Calculated properties

* Th2Ni2Sn (space group Cmmm, No. 65): r2SCAN cell volume per atom 22 A^3/atom
* orthorhombic iodine: HSE06 calculated minimum vertical gap between the valence and conduction bands 1.97 eV [observed: band gap 1.3 eV]